{"compound": "Nb2InC MAX phase", "method": "r²SCAN", "formation energy [eV/atom]": -0.55}
{"compound": "CsAu", "space_group": "#221", "method": "SevenNet-0 (machine-learned potential)", "volume [Å³/atom]": 41.8, "experimental value": "volume 38.71 Å³/atom (diffraction)"}
{"compound": "NiPd", "space_group": "#141", "method": "PBEsol", "net magnetic moment [μB/atom]": 0.52}
{"compound": "AuAg2Pd", "space_group": "#187", "system": "constrained to the AuAg2In lattice", "method": "PBEsol", "resistivity from phonons at 300 K (in the basal plane) [μΩ cm]": 5.505, "resistivity from phonons at 300 K (along c) [μΩ cm]": 5.646, "electron-phonon coupling constant λ": 0.212, "electrons' mean free path at 300 K [nm]": 20.49}
{"compound": "MoSi2", "space_group": "P6422", "system": "on the lattice of CrSi2", "method": "PBEsol", "density of states within about 0.2 eV of the Fermi level [states/eV per atom]": 0.023}
{"compound": "AlB2-type YB2", "space_group": "#191", "method": "PBE", "resistivity times mean free path, ρλ (in the basal plane) [10⁻¹⁶ Ω m²]": 10.57, "resistivity times mean free path, ρλ (along c) [10⁻¹⁶ Ω m²]": 14.54}
{"compound": "B4 ZnO", "system": "+2.4% (0001) biaxial strain", "method": "PET-MAD-S 1.6 (machine-learned potential)", "volume [Å³/atom]": 12.1, "experimental value": "unstrained ZnO (P63mc): volume 11.90 Å³/atom (298 K, diffraction)"}
{"compound": "ordered InP0.75As0.25", "space_group": "#121", "method": "GFN1-xTB (tight binding)", "shear modulus (Hill average) [GPa]": 22.67, "Young's modulus (Hill average) [GPa]": 60.79, "elastic constant C11 [GPa]": 83.97, "elastic constant C12 [GPa]": 53.27, "elastic constant C13 [GPa]": 53.35, "elastic constant C33 [GPa]": 83.74}
{"compound": "CaAl2Si2-type BaCd2As2", "method": "PET-OMAD-S (machine-learned potential)", "remark": "without LO-TO splitting", "highest zone-center phonon frequency [cm-1]": 161}
{"compound": "TiAg", "space_group": "#129", "method": "PET-OMat-S (machine-learned potential)", "formation energy [eV/atom]": -0.05, "experimental value": "formation enthalpy -3.199 kJ/mol, or -0.01658 eV/atom (powder, direct synthesis calorimetry)"}
{"compound": "cubic BAs", "system": "+1.2% (001) biaxial strain", "method": "PBE0@PBE", "calculated band gap [eV]": 2.17, "experimental value": "unstrained BAs (zincblende, F-43m): band gap 1.82 eV"}
{"compound": "MgO", "space_group": "Fm-3m", "method": "WC", "mean electron effective mass [m_e]": 0.35}